{"compound": "Pb₂Mo₂NO₅", "space_group": "P4/mmm", "method": "LDA", "computed E_gap [eV]": 0.00}
{"compound": "Ca2Fe2Pb2C", "space_group": "C2/m", "method": "PBEsol", "computed E_gap [eV]": 0.00}
{"compound": "Cs₂BaIrO₄", "space_group": "I4̄m2", "method": "optPBE-vdW", "remark": "not the ground state", "computed E_gap [eV]": 0.39}
{"compound": "LaOs2Zn2C", "space_group": "P4/mmm", "method": "PBEsol+SOC", "computed E_gap [eV]": 0.00}
{"compound": "GaAsO₄", "space_group": "C2/m", "method": "optB88-vdW", "computed E_gap [eV]": 0.99}
{"compound": "PdTe₂Br₆", "space_group": "P1̄", "method": "LDA", "computed E_gap [eV]": 0.93}
{"compound": "BaGa₄O₇", "space_group": "Pmn2₁", "method": "HSE06", "computed E_gap [eV]": 4.55}
{"compound": "CV2", "space_group": "P-3m1", "system": "+2% biaxial strain in the (11-20) plane", "method": "PBEsol", "computed E_gap [eV]": 0.00, "experimental value": "unstrained VC0.5 (alloy, orthorhombic, Pbcn): band gap = 0 eV (a metal, no gap)"}
{"compound": "CaWSe₄", "space_group": "P2/c", "method": "WC", "remark": "doubtful: the gap is so narrow that the bands may be crossed or inverted", "computed E_gap [eV]": 0.02}
{"compound": "BaMnCO3F2", "space_group": "P63/m", "system": "spins ferromagnetic", "method": "PBE0-1/3", "computed E_gap [eV]": 7.36}
{"compound": "Ga2TeSe", "space_group": "P-3m1", "system": "P-3m1 order with 0% unlike pairs", "method": "HSE06+D3", "computed E_gap [eV]": 1.35, "experimental value": "GaTe0.5Se0.5 (alloy, monoclinic, C2/m): band gap = 1.8 eV (nanostructure, photoluminescence)"}
{"compound": "Ba₃ScAlO₆", "space_group": "Cmcm", "method": "HSE06", "computed E_gap [eV]": 3.18}